First-principles data

Task: estimate the DFT (PBEsol) result for TaIr3Al2 (P4/mmm) (at 5 GPa).
Answer: V/N 13.8 Å^3/atom

Q: What does DFT (PBEsol) give for Sr6AsP2At3 (C2/c)?
A: The V/N is 35.0 Å^3/atom.

Task: estimate the DFT (r2SCAN) result for TiPdNiAl (P-6m2) (-1% biaxial strain in the (10-10) plane).
Answer: V/N 14.3 Å^3/atom

Q: What does DFT (PBEsol) give for YGaN2 (P3m1) (at 3 GPa)?
A: The V/N is 14.3 Å^3/atom.

Task: estimate the DFT (PBEsol) result for UPdSb2 (P4/nmm) (+2% biaxial strain parallel to (001)).
Answer: V/N 22.3 Å^3/atom

Q: What does PET-OMat-S (machine-learned potential) give for NiTi (P31m) (at 4 GPa)?
A: The V/N is 13.2 Å^3/atom.
Experimentally, NiTi (P21/m) at ambient pressure has a volume of 13.73 Å³/atom (diffraction).

Task: estimate the AM05 result for MgLa2CoAg (P4/mmm).
Answer: V/N 25.5 Å^3/atom

Q: What does DFT (r2SCAN) give for Ru2IrO6 (P-3m1) (-0.8% biaxial strain parallel to (0001))?
A: The V/N is 9.4 Å^3/atom.

Q: What does MS-PBEl give for BaSrIn2P2 (P-3m1)?
A: The V/N is 30.0 Å^3/atom.

Task: estimate the DFT (PBEsol) result for PbS (lead(II) sulfide) (Pm-3m).
Answer: V/N 22.9 Å^3/atom
Experiment gives PbS (Fm-3m) a volume of 26.15 Å³/atom (diffraction).

Q: What does DFT (r2SCAN) give for VCr2GaO6 (R3) (remark: not the ground state)?
A: The V/N is 9.9 Å^3/atom.

Q: What does GFN1-xTB (tight binding) give for orthorhombic Bi2Se3 (Pnma) (-0.75% uniaxial strain along [010]) (remark: doubtful: it relaxed to a cell whose proportions differ from the given one's by over 8%)?
A: The V/N is 25.1 Å^3/atom.
In experiments on unstrained Bi2Se3 (Pnma), the volume is 28.11 Å³/atom (diffraction).

Q: What does PET-MAD-S 1.6+D3(BJ) (machine-learned potential) give for X2-scandium oxyorthosilicate (C2/c) (+0.75% biaxial strain parallel to (001))?
A: The V/N is 11.6 Å^3/atom.

Q: What does HISS+SOC give for CaCo2Pb2 (I4/mmm) (remark: doubtful: the cells may be in different spin or electronic states, so their differences needn't come from the stated change)?
A: The V/N is 23.3 Å^3/atom.

Q: What does SevenNet-l3i5 (machine-learned potential) give for AgCo (P4/mmm)?
A: The V/N is 14.7 Å^3/atom.

Q: What does DFT (r2SCAN) give for ScAuAg (I4mm)?
A: The V/N is 18.4 Å^3/atom.

Task: estimate the PET-OMat-S (machine-learned potential) result for InB3P3As (Cm) (+0.5% biaxial strain parallel to (001)).
Answer: V/N 15.6 Å^3/atom

Task: estimate the DFT (PBEsol) result for UGeSe (I4/mmm) (uniaxially strained by +1% along [001]).
Answer: V/N 20.5 Å^3/atom
When unstrained UGeSe (I4/mmm) is measured, the volume is 21.87 Å³/atom (diffraction).

Task: estimate the GFN1-xTB (tight binding) result for Al3P2As (P3m1) (at 2 GPa).
Answer: V/N 20.9 Å^3/atom

Q: What does DFT (r2SCAN) give for K2SrTa2O7 (I4/mmm) (uniaxially strained by -2% along [110])?
A: The V/N is 14.2 Å^3/atom.
When unstrained K2SrTa2O7 (I4/mmm) is measured, the volume is 14.42 Å³/atom (diffraction).

Task: estimate the MACE-MPA-0 (machine-learned potential) result for AlCrRh4Ga2 (P4/mmm) (at 3 GPa).
Answer: V/N 13.7 Å^3/atom

Task: estimate the r2SCAN+SOC result for Pd4Cd3Al (I4/mmm).
Answer: V/N 16.3 Å^3/atom

Q: What does HSE03 give for CaAg2 (P6/mmm)?
A: The V/N is 24.5 Å^3/atom.
In the lab, CaAg2 (Imma) shows a volume of 23.05 Å³/atom (diffraction).

Task: estimate the r2SCAN+D3(BJ) result for C2ZnN2 (I-42d).
Answer: V/N 20.4 Å^3/atom

Task: estimate the PET-OMat-S (machine-learned potential) result for TaSiAs (P3112).
Answer: V/N 15.8 Å^3/atom
Measurements on TaSiAs (P4/nmm) find a volume of 16.03 Å³/atom (diffraction).

Q: What does DFT (PBEsol) give for Ta (tantalum metal) (Cccm)?
A: The V/N is 18.1 Å^3/atom.
Measurements on Ta (P-421m) find a volume of 18.41 Å³/atom (diffraction).

Task: estimate the DFT (r2SCAN) result for Ta2GaC MAX phase (P63/mmc) (at 16 GPa).
Answer: V/N 13.3 Å^3/atom

Q: What does MACE-MPA-0 (machine-learned potential) give for Nb11Ru (Immm) (uniaxially strained by +1.5% along [010])?
A: The V/N is 17.9 Å^3/atom.

Task: estimate the SevenNet-0 (machine-learned potential) result for Mn2CoMg (F-43m) (remark: not the ground state).
Answer: V/N 13.5 Å^3/atom

Q: What does rVV10 give for C4H6Cl10Ge4 (P-1)?
A: The V/N is 19.0 Å^3/atom.

Q: What does DFT (r2SCAN) give for Hf5CrMn6 (Immm) (remark: doubtful)?
A: The V/N is 17.3 Å^3/atom.

Task: estimate the DFT (r2SCAN) result for SnTe2 (I4/mcm).
Answer: V/N 32.0 Å^3/atom